crystal; space group; theory; remark; result; measured
L12 ScGa3; Pm-3m; phonons alone in r2SCAN, at 300 K; -; electron λ_mfp (300 K, r2SCAN) 8.2 nm; -
LaAgCd; P-62m; isotropic Eliashberg theory in PBEsol; -; superconducting critical temperature Tc from the isotropic Eliashberg equations 2.0 K; -
rutile MnF2; P42/mnm; HSE06; -; calculated electronic band gap 4.81 eV; band gap 9.0 eV (rutile)
ZnCuLuS3; R3m; r2SCAN; -; "ρ_calc 5.33 g/cm³; E_hull (compound itself excluded from the hull) 35 meV atom⁻¹; cohesive energy 4.42 eV/atom"; -
Ga3Re; Cmmm; PBE; -; current spin polarization P (majority minus minority) 0.0 %; -
LaPS4; Pnnm; r2SCAN+rVV10; -; cell volume per atom 24.3 A^3/atom; -
SnPb2BrF5; Cm; r2SCAN; -; electronic dielectric constant 4.14; -
Heusler Pd2LiGe; -; r2SCAN, for the best-conducting or the mean polarisation; above a zero of ε1 at 2.63 eV that is too damped to count; lowest plasmon excitation energy (polarization-averaged or polarized along the best-conducting direction) 14.68 eV; -
orthorhombic PdSe2; Pbca; GLLB-SC; -; calculated Eg,dir − Eg (GLLB-SC) 0.66 eV; -
Ba2LiNaSb2; Pmn21; r2SCAN; -; magnetic moment 0.00 μB per atom; -
Sn2Cs2O3; R3m; DD-r2SCANH with spin-orbit coupling; -; DD-r2SCANH minimum direct gap minus fundamental gap 0.22 eV; -
α-HgI2; -; HSE06+D3; -; cell volume per atom 38.6 A^3/atom; volume 39.46 Å³/atom (diffraction)